[PBEsol] β′-Mg9Si5, Pt dopant on a Si site (site 3 of 3), on 1 of 10 sublattice sites: substitution energy E_sub = -1.26 eV
[HSEsol] Ca6Sn2NF in Fm-3m, neutral Ca self-interstitial, supercell size: 30 atoms (remark: doubtful: the moment doesn't fit the electron count, so bands are partly filled on this k-mesh): calculated largest energy gap near the Fermi level = 0.359 eV, calculated highest occupied to lowest unoccupied eigenvalue gap = 0.000 eV, cell spin magnetic moment = 1 μ_B, largest local magnetic moment (spin contribution) = 0.111 μ_B
[HSE06] Hf3Ti7Ga3Sb3 in P-62m, neutral Ti-on-Sb antisite, supercell size: 32 atoms: DOS near EF (about ±0.4 eV) = 0.522 states/eV per atom
[r2SCAN+D3(BJ)-ATM] Pd8SnAs2 in P-1, (100) surface, film 4.5 angstroms in thickness: vacuum work function = 4.70 eV
[PBEsol] Mn2Fe2Co3 in I4/mmm, (001) surface, film 9.9 angstroms in thickness: net spin moment = 2.55 Bohr magnetons per atom
[HLE16] Hf2N2Se in Immm: ε∞ (isotropic average) = 7.718, directionally averaged long-wavelength refractive index = 2.778
[PBEsol] YScSe2 in R3m, neutral H interstitial, supercell size: 28 atoms: DOS near EF (about ±0.4 eV) = 0.451 states/eV per atom
[r2SCAN] 15R-SiC in R3m, Ru substituting for Si (site 2 of 5), 1 in 20: substitution energy E_sub = 4.10 eV
[r2SCAN] Ca2Ag3Au5P4 in Pm: mass per unit volume = 9.454 g/cm³, average distance from each atom to its closest neighbor = 2.524 Å, cell parameter a = 7.818 Å, cell parameter along the b axis = 4.119 Å, c lattice constant = 8.250 Å, conventional unit cell angle β = 90.15 °
[HSE06] K2TlCl3 in Immm, neutral vacancy on the Cl sublattice (site 2 of 2), supercell size: 30 atoms: mean outward displacement of first-shell atoms from the defect site = -0.013 Å, largest displacement magnitude among host-lattice atoms = 0.387 Å
[r2SCAN+D3(BJ)] Ti2Te2P in R-3m: cell parameter a = 3.627 Å, c lattice constant = 28.75 Å, mass per unit volume = 5.810 g/cm³, average distance from each atom to its closest neighbor = 2.591 Å, average spacing between neighboring layers = 9.582 Å [measured: a = 3.639, c = 28.488 Å (3R-Ta2CS2 type, hexagonal setting, powder X-ray diffraction)]
[LDA] VPd, (001) film, about 12 Å thick, with Co for the outermost Pd: vacuum work function = 4.88 eV
[r2SCAN] MgLaNO in Pca21, (100) surface, film 11.4 angstroms in thickness: VBM depth below vacuum = 3.59 eV
[PBEsol] MnCo2Sn in P4/mmm, neutral Mn vacancy, 32-atom cell: DOS near EF (about ±0.4 eV) = 0.754 states/eV per atom, spin polarisation near the Fermi level = 23.96 %, cell spin magnetic moment = 33.19 μ_B, largest local magnetic moment (spin contribution) = 3.141 μ_B
[HSE06] ordered CrTa0.5Nb0.5C2 in R-3m, (11-20) surface, film 7.7 angstroms in thickness: DOS near EF (about ±0.2 eV) = 0.263 states/eV per atom, spin polarisation near the Fermi level = 29.91 %, largest local magnetic moment (spin contribution) = 2.671 μ_B
[r2SCAN] Au7Zn in Fm-3m, Ag dopant on a Zn site, on 1 of 4 sublattice sites: DOS near EF (about ±0.4 eV) = 0.288 states/eV per atom
[r2SCAN] ilmenite nickel(II) titanate, Ga dopant on a Ti site, on 1 of 8 sublattice sites (remark: not the ground state): calculated largest energy gap near the Fermi level = 1.949 eV, calculated highest occupied to lowest unoccupied eigenvalue gap = 0.000 eV
[r2SCAN] FeIr3 in Pm-3m, In dopant on an Ir site, on 1 of 24 sublattice sites: cell parameter a = 3.826 Å, avg. dopant–NN distance (12 neighbors) = 2.766 Å, atomic volume change ΔΩ/Ω0 = 1.206 %
[PBEsol] tantalum in Im-3m, (311) surface, film 6.4 angstroms in thickness: vacuum work function = 3.98 eV [measured: Ta (Im-3m): work function 4.25 eV (thermionic)]
[HSE06] MgSc14Hf in P4/mmm, neutral vacancy on the Sc sublattice (site 5 of 5), supercell size: 32 atoms: DOS near EF (about ±0.4 eV) = 1.193 states/eV per atom
[r2SCAN] Cs2GeCl3Br in Fmm2: atomic volume = 35.3 Å³/atom
[r2SCAN] BaLa2Pt in R-3m, (11-20) surface, film 10.6 angstroms in thickness: surface energy γ = 0.69 J/m²
[HSE06] ScWN3 in P21/m, (010) surface, film 5.2 angstroms in thickness: average distance from each atom to its closest neighbor = 1.884 Å, slab thickness d between the centres of the outermost atoms = 3.775 Å, minimum interatomic distance = 1.711 Å
[PBEsol] CaPdCuGa in R3m, neutral Ca-on-Pd antisite, supercell size: 32 atoms: DOS near EF (about ±0.4 eV) = 0.465 states/eV per atom